Calculated properties

DFT-PBE run on Y2ScAsN4 in Pmm2 finished: density = 4.704 g/cm³, mean distance to the nearest neighbour = 2.212 Å, lattice constant a = 3.922 Å, lattice constant b = 4.760 Å, lattice constant c = 6.688 Å, mean distance from the As site to its 3 nearest neighbours = 2.206 Å
DFT-PBE run on ScTiTaO6 in P4_2nm finished: mean electron mass = 2.03 electron masses
DFT-PBE run on LiAlO2 in P63/mmc finished: volume = 10.0 Å³ per atom [experiment: LiAlO2 (P41212): volume = 10.43 Å³/atom (345 K, diffraction)]
DFT-PBEsol run on rutile GeO2 in P42/mnm, started as rutile finished: energy relative to the Pbcn structure = -24.46 meV/atom
non-SCC DFTB (tight binding) run on SiO2 in P6_422, +4.5% biaxial strain in the (0001) plane finished: volume = 13.4 Å³ per atom [experiment: unstrained SiO2 (P6222): volume = 13.23 Å³/atom (diffraction)]
r2SCAN+D3(BJ) run on Sb2SSeI2, 2D form, +1.5% biaxial strain in its plane finished: calculated band gap = 1.92 eV
DFT-PBEsol run on wolframite-type ScTaO4, -4.5% biaxial strain in the (001) plane, other dimensions held finished: mean distance to the nearest neighbour = 1.915 Å, shortest distance from Sc to its first shell of neighbours = 2.004 Å, longest distance from Sc to its first shell of neighbours = 2.086 Å
r2SCAN+rVV10 run on hcp Pd in P6_3/mmc finished: density of states within about 0.2 eV of the Fermi level = 2.166 states/eV per atom, mean Fermi velocity = 2.661 10⁵ m/s
PET-MAD-S 1.6 (machine-learned potential) run on Sc4Al3N7 in R-3m, -4.5% biaxial strain in the (0001) plane finished: energy relative to the unstrained cell = 76.44 meV/atom, mean in-plane stress, positive in tension = -29.88 GPa
DFT (LDA) run on Sn2AsBr in Amm2 (remark: doubtful) finished: density of states within about 0.2 eV of the Fermi level = 0.195 states/eV per atom
EAM (force field) run on omega-phase Ti finished: shear modulus (Hill average) = 32.28 GPa, Young's modulus (Hill average) = 87.98 GPa, elastic constant C11 = 178.7 GPa, elastic constant C12 = 100.5 GPa, elastic constant C13 = 47.24 GPa, elastic constant C33 = 214.7 GPa [experiment: shear modulus = 60 GPa (polycrystal, resonant ultrasound), Young's modulus = 152 GPa (polycrystal, resonant ultrasound), C11 = 178.9 GPa (300 K, measured polycrystal stiffness), C12 = 90.2 GPa (300 K, measured polycrystal stiffness), C13 = 60.8 GPa (300 K, measured polycrystal stiffness), C33 = 228.4 GPa (300 K, measured polycrystal stiffness)]
PBE+D3(BJ) run on TiSn2Se6 in P-3m1 finished: volume = 23.9 Å³ per atom
DFT-PBEsol run on BaSb2 in P2_1/m, +1.2% uniaxial strain along [001] finished: lattice constant a = 5.162 Å, lattice constant b = 4.386 Å, lattice constant c = 9.260 Å, density = 6.161 g/cm³, mean distance to the nearest neighbour = 3.116 Å, shortest distance from Sb to its first shell of neighbours = 2.905 Å
DFT-r2SCAN run on CdSe, sheet (remark: doubtful) finished: ionization potential = 6.10 eV
PET-OMat-S (machine-learned potential) run on InGaO3 in R-3, +1% uniaxial strain along [1-100] finished: energy relative to the unstrained cell = 0.727 meV/atom, uniaxial stress, positive in tension = 2.012 GPa
DFT-PBE run on PbCaTi2O6 in I-42m finished: calculated band gap = 1.91 eV
DFT-r2SCAN run on Cu3Al in P6_3/mmc finished: density = 7.485 g/cm³, mean distance to the nearest neighbour = 2.564 Å, lattice constant a = 5.166 Å, lattice constant c = 4.178 Å, shortest distance from Cu to another atom = 2.561 Å
DFT (LDA) run on ordered ZnSn0.5Ge0.5O3 in R3, +2% uniaxial strain along [0001], other dimensions held finished: mean electron mass = 0.22 electron masses
r2SCAN+rVV10 run on Nb5VN3 in Cm, +1.5% biaxial strain in the (001) plane finished: calculated band gap = 0.00 eV
PET-OMAD-S (machine-learned potential) run on PbSiGe2 in P3m1 finished: volume = 26.0 Å³ per atom
DFT-PBE run on WZrS4, 2D form, on the lattice of WMoS4 finished: work function = 5.34 eV
DFT-r2SCAN run on ZrHfCN in Cm, +2% biaxial strain in the (010) plane finished: density of states within about 0.2 eV of the Fermi level = 0.239 states/eV per atom, energy relative to the unstrained cell = 16.61 meV/atom, mean in-plane stress, positive in tension = 10.66 GPa
DFT-r2SCAN run on B2 CsBr, at 6 GPa finished: volume = 32.5 Å³ per atom
DFT-PBEsol run on ScNbO4 in P21 finished: energy of formation = -3.14 eV per atom